DFT results

When Ca3IrC3N3 (P63/m) is calculated with HSE06 hybrid DFT, the calculated minimum direct band gap is 1.79 eV and the bandgap calculated with spin–orbit coupling (SOC) is 1.43 eV.
We ran r2SCAN+rVV10 on the Pt3Te8(10-10) surface (R-3) and found that its workfunction is 4.7 eV.
When the BiBO3(100) surface (P21/c) is calculated with r2SCAN+rVV10, the electron affinity at the semilocal level is 1.96 eV and the ionization potential (semilocal DFT) is 5.65 eV.
We ran r2SCAN meta-GGA on Zn2Nb3N (P4132) and found that its ΔHf is -0.7 eV per atom.
We ran r2SCAN+rVV10 on Sc5Te8 (C2/m) and found that its mass density is 5.28 g/cc, its energy relative to the most stable decomposition products is 29 meV per atom, its E_coh per atom is 4.52 eV per atom and its DOS at EF is 0.28 per eV per atom.
When a neutral Si vacancy in Si3As4 (P-43m) is calculated with r2SCAN meta-GGA, the change in net magnetic moment per vacancy is 0.00 Bohr magnetons.
We ran the study of adsorption in BEEF-vdW (on RPBE's structures) on the (10-11) surface of AlB2-type TiB2 (P6/mmm) and found that its BEEF-vdW error estimate for E_ads(H) is 0.07 eV.
When ordered TiGe0.5Si1.5 (C2221) is calculated with DFT-LDA, the modulus of rigidity (G) is 119 GPa and the tensile modulus is 283 GPa.
When Sc4Fe3Ga16 (P4/mmm) is calculated with r2SCAN meta-GGA, the mass density is 6.48 g/cc, the energy relative to the most stable decomposition products is 20 meV per atom, the E_coh per atom is 3.67 eV per atom and the DOS at EF is 0.33 per eV per atom.
We ran r2SCAN+rVV10 on ordered Mg0.25Cd0.75Se (I-42m) and found that its compression modulus is 53 GPa.
When Al8Ir2V (Immm) is calculated with r2SCAN meta-GGA, the atomic volume is 15 Å³ per atom.
We ran rev-vdW-DF2 on ordered GaSe0.5S0.5 (P3m1) and found that its mass density is 3.80 g/cc and its energy relative to the most stable decomposition products is 164 meV per atom.
When Zr3Sb (Pm-3n) is calculated with r2SCAN+rVV10, the mass density is 7.51 g/cc, the E_coh per atom is 5.68 eV per atom and the DOS at EF is 1.28 per eV per atom.
When VIr2 (I41/amd) is calculated with r2SCAN meta-GGA, the rms electron velocity at the Fermi level is 3.63 10⁵ m/s, the ħω_p,a is 4.34 eV, the intraband plasma frequency for b-axis polarisation is 4.34 eV and the unscreened plasma frequency along c is 3.25 eV.
When Zr4Cu2O (Fd-3m) is calculated with r2SCAN+rVV10, the mass density is 7.37 g/cc, the energy relative to the most stable decomposition products is -26 meV per atom, the E_coh per atom is 6.01 eV per atom and the DOS at EF is 0.57 per eV per atom.
We ran r2SCAN meta-GGA on PtPbS (P213) and found that its atomic volume is 21 Å³ per atom.
We ran r2SCAN meta-GGA on Ga2Mg3Se6 (R3) and found that its atomic volume is 27 Å³ per atom.
Experimentally, Sb2Se3 (Pnma) has a volume of 26.92 Å³/atom (diffraction). When Sb2Se3 (P-31m) is calculated with r2SCAN meta-GGA, the atomic volume is 45 Å³ per atom.
We ran r2SCAN meta-GGA on the Mn2Ti(10-12) surface (P63/mmc) and found that its surface formation energy is 2.3 J m-2.
We ran r2SCAN meta-GGA on the GaHo(211) surface (Pm-3m) and found that its workfunction is 3.1 eV.
We ran r2SCAN meta-GGA on InPt2Tb (P63/mmc) and found that its modulus of rigidity (G) is 41 GPa and its tensile modulus is 113 GPa.
When Ti3AlN (Cmcm) is calculated with r2SCAN meta-GGA, the compression modulus is 156 GPa.
We ran r2SCAN meta-GGA on the Zr4HfO(31-1) surface (C2/c) and found that its surface formation energy is 2.0 J m-2.
When IrFeMg (Cmcm) is calculated with r2SCAN, harmonic, the r2SCAN wavenumber of the lowest Γ-point optical phonon (negative when imaginary) is 78 cm⁻¹, the highest Γ-point phonon frequency without LO-TO splitting (r2SCAN) is 335 cm⁻¹, the lowest phonon frequency at cell-doubling wave vectors from r2SCAN (negative values denote imaginary modes) is 45 cm⁻¹, the frequency of the most unstable phonon mode from r2SCAN (negative, or 0 if all modes are stable) is 0 cm⁻¹, the maximum phonon frequency (r2SCAN) is 343 cm⁻¹ and the mean vibrational frequency from the r²SCAN functional is 187 cm⁻¹.
We ran r2SCAN+rVV10 on the GaScLa(001) surface (P4/nmm) and found that its workfunction is 2.4 eV.
When AlZnAg2F7 weberite is calculated with r2SCAN+rVV10, the atomic volume is 12 Å³ per atom.
In experiments on Nb2Ca2O7 (Fd-3m), the volume is 12.56 Å³/atom (diffraction). We ran HSE06 hybrid DFT on pyrochlore Nb2Ca2O7 and found that its atomic volume is 13 Å³ per atom.
When Sc5As4Se (Immm) is calculated with r2SCAN meta-GGA, the compression modulus is 91 GPa.
Experimentally, AlAgS2 (I-42d) has a band gap of 3.13 eV (single crystal, room-temperature gap) and a density of 3.94 g/cm³ (chalcopyrite). When chalcopyrite AlAgS2 is calculated with HSE06+D3, the calculated minimum direct band gap is 3.29 eV, the bandgap calculated with spin–orbit coupling (SOC) is 3.28 eV, the mass density is 4.03 g/cc and the energy relative to the most stable decomposition products is -47 meV per atom.
We ran DFT (PBEsol) on Pt3Ge (I4/mcm) and found that its average surface energy γ_avg of the Wulff particle is 1.59 J m-2, its flatness of the equilibrium crystal shape is 1, its elongation of the equilibrium crystal shape is 1.07, its ECS sphericity is 0.94 and its E_form (5 nm NP) is -0.150 eV per atom.
We ran the study of a defect in HSE06 (with r2SCAN+rVV10's lattice and size correction) on Se_i in YSb3Se6 (P21/m) and found that its HSE06 donor ionization energy is 0.83 eV, its defect acceptor ionization energy EA − EV calculated with HSE06 is 0.46 eV and its deepest defect energy level above the VBM or below the CBM, whichever is closer (DFT-HSE06) is 0.46 eV.
We ran r2SCAN+rVV10 on InGaAsP (R3m) and found that its electron band mass is 0.08 m0.